Computed values

At the PBEsol level, orthorhombic SnHg3S4 [Pmm2] shows a volume of 27.2 Å³ per atom.
At the PET-OMat-S (machine-learned potential) level, orthorhombic HfZr6In [Amm2] (+1.6% strain applied along the [001] axis) shows a volume of 23.0 Å³ per atom.
According to r²SCAN-L, trigonal Hg2Be2SeTe3 [P3m1] (under biaxial strain of +0.8% in the (10-10) plane) has a volume of 27.9 Å³ per atom.
At the r²SCAN level, tetragonal BaV5O8 [P4/m] shows a volume of 10.7 Å³ per atom.
According to AM05, tetragonal Pb4CdTe5 [I4/mmm] has a volume of 32.5 Å³ per atom.
At the MACE-MPA-0 (machine-learned potential) level, orthorhombic TiVO4 [Pmmm] shows a volume of 10.6 Å³ per atom.
Measurements on C12H12CrO6 (R3) at ambient pressure find a volume of 10.30 Å³/atom (293 K, diffraction). According to PET-OMAD-S+D3(BJ) (machine-learned potential), rhombohedral C12H12CrO6 [R3] (external pressure of 0.5 GPa) has a volume of 9.3 Å³ per atom.
In the lab, unstrained KNbO3 (P4mm) shows a volume of 12.98 Å³/atom (diffraction). According to HSE06, cubic KNbO3 (+0.5% strain applied along the [001] axis) has a volume of 12.7 Å³ per atom.
At the r²SCAN level, tetragonal Pb3HgS4 [P4/mmm] shows a volume of 25.4 Å³ per atom.
According to r²SCAN, Na2MgCdF6 [R3] has a volume of 13.0 Å³ per atom.
According to r²SCAN+D3(BJ), trigonal Hf2Pt2S3Se5 [P3m1] has a volume of 22.4 Å³ per atom.
According to r²SCAN, tetragonal BaLaTi2O6 [P4/mmm] (external pressure of 15 GPa) has a volume of 11.7 Å³ per atom.
At the SOGGA11 level, hexagonal RbICl2 [P63/mmc] shows a volume of 57.2 Å³ per atom.
At the rVV10 level, triclinic C4H12F4O2S2Ge2 [P-1] (external pressure of 4.5 GPa) shows a volume of 9.2 Å³ per atom.
At the PBEsol level, tetragonal Y2CoNi4Si3 [P-4m2] (+2% strain applied along the [100] axis) shows a volume of 14.5 Å³ per atom.
According to MACE-MPA-0+D3(BJ) (machine-learned potential), NaHg2GaS4 [I-42m] (+1.5% biaxial strain in the (001) plane) has a volume of 24.1 Å³ per atom.
At the r²SCAN level, trigonal SrRuFeO6 [P-31c] shows a volume of 13.1 Å³ per atom.
According to MACE-MPA-0 (machine-learned potential), tetragonal Pt5InGe [P4/mmm] (under biaxial strain of -0.75% in the (001) plane) has a volume of 16.6 Å³ per atom.
According to r²SCAN, monoclinic Hg5ZnS4TeSe [Pm] (external pressure of 0.5 GPa) has a volume of 26.7 Å³ per atom.
At the PET-OMAD-S (machine-learned potential) level, HfMoSn2S8 [C2/m] (+0.8% biaxial strain in the (001) plane) shows a volume of 22.6 Å³ per atom.
According to r²SCAN+D3(BJ), Hf2Se3 [C2/m] has a volume of 22.1 Å³ per atom.
According to PBEsol, monoclinic ZnN6 [C2] (under biaxial strain of -1% in the (001) plane) has a volume of 13.8 Å³ per atom.
According to PBEsol, orthorhombic Li2HgBr4 [Fmm2] has a volume of 28.4 Å³ per atom.
Experiment gives Fe3Pt (Pm-3m) a volume of 14.49 Å³/atom (diffraction). At the EAM (force field) level, orthorhombic Fe3Pt [Immm] shows a volume of 11.6 Å³ per atom.
According to LDA, tetragonal TiZr2Cu [P4mm] has a volume of 17.5 Å³ per atom.
According to r²SCAN+rVV10, orthorhombic InB3N2P2 [Pmm2] (under biaxial strain of -3% in the (010) plane) has a volume of 13.3 Å³ per atom.
At the r²SCAN level, tetragonal MgInSnSb [P4mm] (-1.5% strain applied along the [001] axis) shows a volume of 25.6 Å³ per atom.
According to SevenNet-0 (machine-learned potential), SrSbVO5 [P-1] (-1% biaxial strain in the (100) plane) has a volume of 16.1 Å³ per atom.
At the HSE06 level, trigonal Eu2H3Cl [P-3m1] shows a volume of 16.1 Å³ per atom.
At the HSE06 level, tetragonal Nb2Al [I4/mmm] shows a volume of 17.3 Å³ per atom.
At the PBEsol level, tetragonal BeFeSi [I4mm] shows a volume of 9.6 Å³ per atom.
According to HISS, cubic Ba4Ni [Pm-3m] has a volume of 52.4 Å³ per atom.